Calculated properties

La<sub>2</sub>Cd<sub>2</sub>Ge (Cmcm), -0.75% axial strain in the [100] direction
functional: r2SCAN
density of states within about 0.2 eV of the Fermi energy: 0.813 states/eV per atom

Hf<sub>3</sub>Cu<sub>4</sub>SiGe (P-6)
functional: r2SCAN-L
density of states within about 0.2 eV of the Fermi energy: 0.319 states/eV per atom

Nb2MnFeIr2Al2 (P-4m2), -0.75% biaxial strain in the (001) plane
functional: MS1
density of states within about 0.2 eV of the Fermi energy: 0.193 states/eV per atom
DOS spin polarization near E<sub>F</sub>: 83.91 %
highest spin magnetic moment among all atomic sites: 1.347 μ_B
elastic strain energy: 1.990 meV atom⁻¹
direction-averaged in-plane stress σ<sub>ip</sub> (positive for tension): -2.839 GPa

Zr2CN (C2/m), on the lattice of Ti2CN
functional: r2SCAN
density of states within about 0.2 eV of the Fermi energy: 0.198 states/eV per atom

D022 NbPd<sub>3</sub> (I4/mmm), +3% biaxial strain in (110), no Poisson relaxation
functional: PBEsol
density of states within about 0.2 eV of the Fermi energy: 0.501 states/eV per atom
average electron speed at the Fermi level: 4.352 10⁵ m/s
elastic strain energy: 39.40 meV atom⁻¹
direction-averaged in-plane stress σ<sub>ip</sub> (positive for tension): 13.41 GPa

VPt<sub>4</sub>Si<sub>5</sub> (P3m1), +2.4% biaxial strain in (0001), no Poisson relaxation
functional: HSE06
density of states within about 0.2 eV of the Fermi energy: 0.252 states/eV per atom
elastic strain energy: 22.09 meV atom⁻¹
direction-averaged in-plane stress σ<sub>ip</sub> (positive for tension): 8.678 GPa

C11b Cr2Al (I4/mmm), -2% uniaxial strain along [100]
functional: LDA
density of states within about 0.2 eV of the Fermi energy: 0.878 states/eV per atom
average electron speed at the Fermi level: 2.696 10⁵ m/s

ordered Sn<sub>0.5</sub>Si<sub>0.5</sub>C (Pmm2)
functional: LDA
density of states within about 0.2 eV of the Fermi energy: 0.317 states/eV per atom
average electron speed at the Fermi level: 5.981 10⁵ m/s

Ba<sub>2</sub>Al<sub>7</sub>Sn (P-4m2)
functional: LDA
density of states within about 0.2 eV of the Fermi energy: 0.280 states/eV per atom

Nd<sub>2</sub>BiO<sub>2</sub> (I4/mmm)
functional: r2SCAN
remark: doubtful: the cell isn't fully relaxed
density of states within about 0.2 eV of the Fermi energy: 1.544 states/eV per atom
DOS spin polarization near E<sub>F</sub>: 91.51 %
highest spin magnetic moment among all atomic sites: 2.802 μ_B

Co<sub>2</sub>NiRuAl<sub>4</sub> (Pmm2)
functional: optB88-vdW
density of states within about 0.2 eV of the Fermi energy: 0.363 states/eV per atom
DOS spin polarization near E<sub>F</sub>: 7.84 %
highest spin magnetic moment among all atomic sites: 0.206 μ_B

UNi<sub>2</sub>In (Fm-3m), +3.6% biaxial strain parallel to (001)
functional: PBEsol
density of states within about 0.2 eV of the Fermi energy: 1.602 states/eV per atom
average electron speed at the Fermi level: 1.671 10⁵ m/s
elastic strain energy: 31.88 meV atom⁻¹
direction-averaged in-plane stress σ<sub>ip</sub> (positive for tension): 8.488 GPa

Ti<sub>2</sub>VSSe<sub>5</sub> (P3m1), lattice fixed to that of Hf<sub>2</sub>VSSe<sub>5</sub>
functional: MS2
density of states within about 0.2 eV of the Fermi energy: 0.289 states/eV per atom
DOS spin polarization near E<sub>F</sub>: 57.57 %
highest spin magnetic moment among all atomic sites: 1.461 μ_B

D022 NbAl<sub>3</sub>
functional: LDA
density of states within about 0.2 eV of the Fermi energy: 0.160 states/eV per atom
average electron speed at the Fermi level: 2.960 10⁵ m/s

Ti<sub>2</sub>CuAl<sub>2</sub> (I4mm), +1% biaxial strain parallel to (001)
functional: r2SCAN
density of states within about 0.2 eV of the Fermi energy: 0.604 states/eV per atom
elastic strain energy: 1.403 meV atom⁻¹
direction-averaged in-plane stress σ<sub>ip</sub> (positive for tension): 1.747 GPa

CsSnTe<sub>2</sub> (I4/mcm)
functional: vdW-DF-cx
density of states within about 0.2 eV of the Fermi energy: 0.392 states/eV per atom

HfCu<sub>6</sub>Sb (P4/mmm), lattice fixed to that of HfNi<sub>6</sub>Sb
functional: WC
density of states within about 0.2 eV of the Fermi energy: 0.420 states/eV per atom

URhGa<sub>5</sub> (P4/mmm), +2.4% axial strain in the [100] direction
functional: r2SCAN
density of states within about 0.2 eV of the Fermi energy: 0.478 states/eV per atom
elastic strain energy: 6.007 meV atom⁻¹
σ (uniaxial, tension positive): 4.507 GPa

Cu<sub>3</sub>Ge (Pm-3m)
functional: HSE06
density of states within about 0.2 eV of the Fermi energy: 0.234 states/eV per atom
average electron speed at the Fermi level: 13.02 10⁵ m/s

Hf<sub>2</sub>NbB<sub>4</sub> (Immm)
functional: MS0
density of states within about 0.2 eV of the Fermi energy: 0.325 states/eV per atom

NbNi<sub>2</sub> (Fd-3m), +1.6% biaxial strain in (001), no Poisson relaxation
functional: WC
density of states within about 0.2 eV of the Fermi energy: 1.737 states/eV per atom

Zr3Ga4 (Immm), +1% biaxial strain in the (001) plane
functional: mTASK
density of states within about 0.2 eV of the Fermi energy: 0.384 states/eV per atom

TaCo2Al (Fm-3m), +1% biaxial strain in the (001) plane, other dimensions held
functional: BLYP
density of states within about 0.2 eV of the Fermi energy: 0.357 states/eV per atom
average electron speed at the Fermi level: 3.172 10⁵ m/s
DOS spin polarization near E<sub>F</sub>: 37.47 %
highest spin magnetic moment among all atomic sites: 1.004 μ_B
measured: unstrained TaCo2Al (Fm-3m): ordered moment = 0.75 μB (for Co)

Ba<sub>2</sub>Au<sub>3</sub>Al<sub>4</sub>As (P-4m2)
functional: HISS
density of states within about 0.2 eV of the Fermi energy: 0.418 states/eV per atom

Y2MnCuSi4 (Amm2), on the lattice of La2MnCuSi4
functional: PBEsol
density of states within about 0.2 eV of the Fermi energy: 0.683 states/eV per atom
DOS spin polarization near E<sub>F</sub>: -38.63 %
highest spin magnetic moment among all atomic sites: 1.597 μ_B

Zr<sub>3</sub>C<sub>2</sub> (P4/mbm), lattice fixed to that of Zr<sub>3</sub>B<sub>2</sub>
functional: HSE06
density of states within about 0.2 eV of the Fermi energy: 0.585 states/eV per atom

HfMn2P2 (I4/mmm)
functional: r2SCAN+SOC
density of states within about 0.2 eV of the Fermi energy: 0.648 states/eV per atom

TiCoAgAl (I-4m2)
functional: r2SCAN+rVV10
density of states within about 0.2 eV of the Fermi energy: 0.843 states/eV per atom
average electron speed at the Fermi level: 2.467 10⁵ m/s

Sr<sub>2</sub>ZrTaO<sub>6</sub> (Fm-3m), lattice fixed to that of Ba<sub>2</sub>ZrTaO<sub>6</sub>
functional: AM05
density of states within about 0.2 eV of the Fermi energy: 0.202 states/eV per atom

ScHf<sub>3</sub>C<sub>2</sub>Te<sub>2</sub> (P3m1)
functional: LDA
density of states within about 0.2 eV of the Fermi energy: 0.324 states/eV per atom

NpCuNO (P4/nmm)
functional: PBEsol+SOC
density of states within about 0.2 eV of the Fermi energy: 1.421 states/eV per atom
highest spin magnetic moment among all atomic sites: 2.778 μ_B
maximum magnitude of the site-projected orbital moment: 2.395 μ_B

HgSnBi (I4mm), lattice fixed to that of InSnBi
functional: PBEsol
density of states within about 0.2 eV of the Fermi energy: 0.523 states/eV per atom
average electron speed at the Fermi level: 10.00 10⁵ m/s